Computed values

tetragonal Mg2ZrTiO6 (P4/mmm, no. 123)
functional: PBEsol
formation energy from the elements: -2.57 eV/atom

tetragonal RbAgF3 (I4/mcm, no. 140)
functional: SevenNet-0 (machine-learned potential)
formation energy from the elements: -1.84 eV/atom

rhombohedral Na2CdMnCl6 (R3, no. 146)
functional: rMS-RPBEl
formation energy from the elements: -1.35 eV/atom

rhombohedral Au2AgSn4 (R-3m, no. 166)
functional: SCAN
remark: doubtful: it includes the strain energy of another functional's geometry
formation energy from the elements: -0.11 eV/atom

rhombohedral AlBN2 (R3m, no. 160)
functional: RPA@r2SCAN
formation energy from the elements: -1.05 eV/atom

orthorhombic TiRh (Pmma, no. 51)
functional: r2SCAN
formation energy from the elements: -0.82 eV/atom
expt.: TiRh (phase not stated): formation enthalpy = -143 kJ/mol (calorimetry at 1400 K, high-temperature mixing calorimetry)

In6AlAs6Sb (R3m)
functional: HSE06
remark: doubtful: it includes the strain energy of another functional's geometry
formation energy from the elements: -0.35 eV/atom

tetragonal LaCo2GeSb (P4/nmm, no. 129)
functional: r2SCAN
formation energy from the elements: -0.53 eV/atom

tetragonal TaPt7 (I4/mmm, no. 139)
functional: PET-OMat-S (machine-learned potential)
formation energy from the elements: -0.41 eV/atom

orthorhombic Cd2BeS2Se (Imm2, no. 44)
functional: PET-MAD-S 1.6 (machine-learned potential)
formation energy from the elements: -0.89 eV/atom

rhombohedral In2Ga2BAs5 (R3m, no. 160)
functional: PET-OMAD-S (machine-learned potential)
formation energy from the elements: -0.02 eV/atom

C10H4O2S4 (P-1)
functional: LDA
remark: doubtful: it includes the strain energy of another functional's geometry
formation energy from the elements: -0.11 eV/atom

Y2AsSb (P3m1)
functional: r2SCAN
formation energy from the elements: -1.54 eV/atom

rhombohedral IGZO (R3m, no. 160)
functional: LDA
formation energy from the elements: -1.89 eV/atom

trigonal Bi2Au2Sn (P3m1, no. 156)
functional: PBEsol+D3
remark: doubtful: it includes the strain energy of another functional's geometry
formation energy from the elements: 0.05 eV/atom

cubic Cd3GeO (Pm-3m, no. 221)
functional: HSE06
remark: doubtful: it includes the strain energy of another functional's geometry
formation energy from the elements: -0.03 eV/atom

CrPt4CoP (P4/mmm)
functional: PBEsol
remark: doubtful
formation energy from the elements: -0.25 eV/atom

2H-tantalum disulfide (P63/mmc, no. 194)
functional: r2SCAN+rVV10
remark: doubtful: it includes the strain energy of another functional's geometry
formation energy from the elements: -1.26 eV/atom
expt.: formation enthalpy = -1.223 eV/atom (powder, Kubaschewski's thermochemical tables)

hexagonal Sr3Sb2P (P-62m, no. 189)
functional: HSE06
formation energy from the elements: -1.10 eV/atom

cubic ordered Mg0.25Cd0.75Te (Pm-3m, no. 221)
functional: LDA
formation energy from the elements: -0.39 eV/atom

orthorhombic VNi5 (Cmmm, no. 65)
functional: PET-OMat-S (machine-learned potential)
formation energy from the elements: -0.17 eV/atom

Au3Sn (Pmmn)
functional: HSE06
formation energy from the elements: -0.04 eV/atom

EuPd6Bi (Cmmm)
functional: r2SCAN
remark: doubtful: it includes the strain energy of another functional's geometry
formation energy from the elements: -0.41 eV/atom

orthorhombic MnCo3Ni2 (Amm2, no. 38)
functional: r2SCAN
remark: doubtful
formation energy from the elements: 0.03 eV/atom

cubic niobium ditelluride (Pa-3, no. 205)
functional: rev-vdW-DF2
formation energy from the elements: -0.05 eV/atom

rhombohedral HfMoCN (R3m, no. 160)
functional: WC
remark: doubtful: it includes the strain energy of another functional's geometry
formation energy from the elements: -0.99 eV/atom

trigonal IrNi3Cu6Al2 (P3m1, no. 156)
functional: r2SCAN
formation energy from the elements: -0.12 eV/atom

tetragonal BaCoSn3 (I4mm, no. 107)
functional: SevenNet-l3i5 (machine-learned potential)
formation energy from the elements: -0.39 eV/atom

orthorhombic GaAlTe3 (Cmc21, no. 36)
functional: rev-vdW-DF2
formation energy from the elements: -0.33 eV/atom

orthorhombic HgSnSeTe (Amm2, no. 38)
functional: PET-OMat-S (machine-learned potential)
remark: doubtful: it includes the strain energy of another functional's geometry
formation energy from the elements: -0.12 eV/atom

rhombohedral In3Ga2P2Sb3 (R3m, no. 160)
functional: r2SCAN
formation energy from the elements: -0.21 eV/atom

tetragonal CsLaPb2O6 (P4/mmm, no. 123)
functional: SevenNet-0 (machine-learned potential)
formation energy from the elements: -1.60 eV/atom